Simulation summary

trigonal HfSn$_2$O$_6$ (P$\bar{3}$1m), lattice fixed to that of HfPt$_2$O$_6$ / r2SCAN (remark: without LO-TO splitting) / highest-frequency Γ mode without LO–TO splitting: 790 cm^-1
Li2AgBiBr6 (R3) / r2SCAN (remark: without LO-TO splitting) / highest-frequency Γ mode without LO–TO splitting: 224 cm^-1
Mg5InAl (P4/mmm) / SevenNet-0 (machine-learned potential) (remark: without LO-TO splitting) / highest-frequency Γ mode without LO–TO splitting: 248 cm^-1
orthorhombic CoCuPd$_8$ (Cmmm) / r2SCAN (remark: without LO-TO splitting) / highest-frequency Γ mode without LO–TO splitting: 236 cm^-1
BrF5 (Cmc21), at 1.5 GPa / rVV10 (remark: without LO-TO splitting) / highest-frequency Γ mode without LO–TO splitting: 616 cm^-1
Mg4ZnSe5 (R-3m) / r2SCAN (remark: without LO-TO splitting) / highest-frequency Γ mode without LO–TO splitting: 333 cm^-1
ZrAuBr6 (P-1) / r2SCAN+D3(BJ) (remark: without LO-TO splitting) / highest-frequency Γ mode without LO–TO splitting: 246 cm^-1
tetragonal LaAgTe (P4/nmm), +0.75% uniaxial strain parallel to [100] / r2SCAN (remark: without LO-TO splitting) / highest-frequency Γ mode without LO–TO splitting: 138 cm^-1
orthorhombic RaAlInTe$_4$ (I222), [100] axis strained by +2.4%, remaining dimensions unchanged / r2SCAN (remark: without LO-TO splitting) / highest-frequency Γ mode without LO–TO splitting: 304 cm^-1
trigonal Ti$_3$V$_3$C$_4$Si$_2$ (P3m1) / PET-OMAD-S (machine-learned potential) (remark: without LO-TO splitting) / highest-frequency Γ mode without LO–TO splitting: 694 cm^-1
rhombohedral Ca$_2$NBr (R3m) / PET-OMat-S (machine-learned potential) (remark: without LO-TO splitting) / highest-frequency Γ mode without LO–TO splitting: 398 cm^-1
orthorhombic Y$_3$GaO$_6$ (Cmc2$_1$), at a pressure of 8 GPa / SevenNet-l3i5 (machine-learned potential) (remark: without LO-TO splitting) / highest-frequency Γ mode without LO–TO splitting: 662 cm^-1
orthorhombic Ti$_2$TaAl$_5$ (Pmm2) / HSE06 (remark: without LO-TO splitting) / highest-frequency Γ mode without LO–TO splitting: 362 cm^-1
cubic HfNiCuIn (F$\bar{4}$3m) / PET-OMAD-S (machine-learned potential) (remark: without LO-TO splitting) / highest-frequency Γ mode without LO–TO splitting: 182 cm^-1
ZnBr3 (C2) / PET-OMAD-S (machine-learned potential) (remark: without LO-TO splitting) / highest-frequency Γ mode without LO–TO splitting: 223 cm^-1
AgHg2InS4 (I-42m), +2% uniaxial strain along [001] / LDA (remark: without LO-TO splitting) / highest-frequency Γ mode without LO–TO splitting: 314 cm^-1
VGaF6 (R-3), +2.25% biaxial strain in the (0001) plane / HSE12s (remark: without LO-TO splitting) / highest-frequency Γ mode without LO–TO splitting: 696 cm^-1
tetragonal Ti$_3$Pt$_2$Al (P4/mmm) / HSEsol (remark: without LO-TO splitting) / highest-frequency Γ mode without LO–TO splitting: 333 cm^-1
hexagonal LiO (P$\bar{6}$m2), shear strain of +4.5% between the [0001] and [11$\bar{2}$0] directions / PBEsol (remark: without LO-TO splitting) / highest-frequency Γ mode without LO–TO splitting: 838 cm^-1; vs experiment: unstrained LiO (P63/mmc): highest zone-centre phonon 790 cm⁻¹ (powder, Raman)
orthorhombic MoIr$_5$ (Cmmm) / r2SCAN (remark: without LO-TO splitting) / highest-frequency Γ mode without LO–TO splitting: 228 cm^-1
rock-salt ZrC (Fm-3m), +3% biaxial strain in the (110) plane, other dimensions held / PET-OMAD-S (machine-learned potential) (remark: without LO-TO splitting) / highest-frequency Γ mode without LO–TO splitting: 369 cm^-1; vs experiment: unstrained ZrC (Fm-3m): zone-centre TO phonon 13 THz (zone-centre optical mode, TO and LO not distinguished)
α-N (Pa-3), at 1 GPa / r2SCAN+D3(BJ) (remark: without LO-TO splitting) / highest-frequency Γ mode without LO–TO splitting: 2421 cm^-1; vs experiment: N2 (Pa-3) at ambient pressure: highest zone-centre phonon 2328 cm⁻¹ (Raman)
cubic MgTlBi (F$\bar{4}$3m) / LDA (remark: without LO-TO splitting) / highest-frequency Γ mode without LO–TO splitting: 192 cm^-1
orthorhombic BiInO$_3$ (Pna2$_1$), +1.5% (010) biaxial strain / PET-OMat-S (machine-learned potential) (remark: without LO-TO splitting) / highest-frequency Γ mode without LO–TO splitting: 541 cm^-1